Formula  Method  Atomic volume [Å3/atom]  measured
Ag  DFT (PBEsol)  17  volume = 16.87 Å³/atom (diffraction)